DFT results

cubic Na₃PS₄ by HSE06@PBE -> calculated band gap 3.34 eV; vs measured: Na3PS4 (P-421c): band gap = 4.05 eV (powder, UV-vis diffuse reflectance)
Ba₂O₉SrTi₃ [Pm], (001) biaxial strain, ε = -2.4% by B3LYP -> calculated band gap 3.75 eV
WMoS2Se2 [P-6m2], +2% uniaxial strain along [1-100], other dimensions held by HSE06@PBE -> calculated band gap 1.24 eV; vs measured: WMoS2Se2 (alloy, P63/mmc): optical gap = 1.74 eV (nanostructure, UV-Vis absorbance)
AsPRu [Pmn2₁], -2.25% uniaxial deformation along [001] by PBE -> calculated band gap 0.33 eV; vs measured: unstrained AsPRu (phase not stated): band gap = 0.8 eV
IIn₂P [P6̄m2] by LDA -> calculated band gap 0.56 eV
GeO₄Si [Cmmm], (001) biaxial strain, ε = +1% by GW (G0W0 from PBEsol) -> calculated band gap 5.40 eV
rock salt BaS [Fm3̄m], 1.5 GPa by PBEsol0 -> calculated band gap 3.83 eV; vs measured: BaS (rock salt, Fm-3m) at ambient pressure: band gap = 3.78 eV (indirect)
NW₂ [I4₁/amd] by revTPSS -> calculated band gap 0.00 eV
AgAl [R3̄m] by LDA -> calculated band gap 0.00 eV
CoCuNi₂ [P3m1] by PBE -> calculated band gap 0.00 eV
L12 Fe3Ni [Pm-3m], on the lattice of Fe3Pt by LDA -> calculated band gap 0.00 eV
HfO₆Sr₂Zr [P4mm], lattice parameters set to Sr₂ZrTiO₆ values by PBEsol -> calculated band gap 3.61 eV
Al₂GaN₃ [Cm], Cm configuration, 39% heteroatomic pairs by PBE0@PBE -> calculated band gap 5.05 eV; vs measured: Al2GaN3 (alloy, P63mc): band gap = 4.87 eV (film, optical transmittance and reflectance)
B20 RuSi by HSE06@PBE (remark: doubtful: the step to a band edge, which was taken from another method's bands, may not hold here) -> calculated band gap 0.42 eV; vs measured: band gap = 0.31 eV (activated resistivity)
CdSe, atomically thin sheet by r2SCAN+rVV10 -> calculated band gap 0.74 eV
Fe₂PdPt [I4/mmm] by LDA -> calculated band gap 0.00 eV
Cr3GaB4 [Pmmm], +1.2% biaxial strain in the (001) plane by LDA -> calculated band gap 0.00 eV
α-GeSe [Pnma], +2% equibiaxial strain in (100), other strain components zero by GLLB-SC -> calculated band gap 1.77 eV; vs measured: unstrained GeSe (Pnma): band gap = 1.13 eV (single crystal, room-temperature absorption)
Sb₂Te₃ [R3̄m], 3 GPa by PBE0 -> calculated band gap 0.00 eV; vs measured: Sb2Te3 (R-3m) at ambient pressure: band gap = 0.28 eV
SrCaTi2O6 [Fm-3m] by PBE -> calculated band gap 1.87 eV
CdGeH₂O₄ [Pm], (001) biaxial strain, ε = +1% by mBJ -> calculated band gap 3.32 eV
SbTe₄ [P4/mcc] by HSEsol -> calculated band gap 0.00 eV
HSn [P4₂/mmc] by SCAN -> calculated band gap 0.00 eV
BN [P6̄m2] by GW (G0W0 from PBEsol) -> calculated band gap 5.98 eV; vs measured: optical gap = 6.04 eV (deep-UV cryogenic micro-photoluminescence of the exciton)
As₄GaIn₃ [P4̄3m] by HSEsol -> calculated band gap 0.21 eV; vs measured: In0.75Ga0.25As (alloy, F-43m): band gap = 0.57 eV (12 K, band-to-band photoluminescence peak)
CdZnO2 [P3m1], +2.25% biaxial strain in the (0001) plane, other dimensions held by PBE (remark: doubtful: the gap is so narrow that the bands may be crossed or inverted) -> calculated band gap 0.05 eV
ScGaN2 [P4/mmm], at 12 GPa by PBEsol -> calculated band gap 0.00 eV
MoTi [Cmmm], 16 GPa by PBE -> calculated band gap 0.00 eV
CoPd [R3̄m], +2% uniaxial deformation along [0001] by PBEsol -> calculated band gap 0.00 eV; vs measured: unstrained Pd0.5Co0.5 (alloy): band gap = 0 eV (metallic, no gap)
BiCeMgSb [P4/nmm] by r2SCAN+rVV10 -> calculated band gap 0.00 eV
O₈TaV₃ [Cmmm] by PBEsol -> calculated band gap 0.00 eV
MgO₂Zn [P4̄m2] by PBEsol -> calculated band gap 1.88 eV; vs measured: Mg0.5Zn0.5O (alloy): band gap = 4.5 eV (film, metastable solid solution)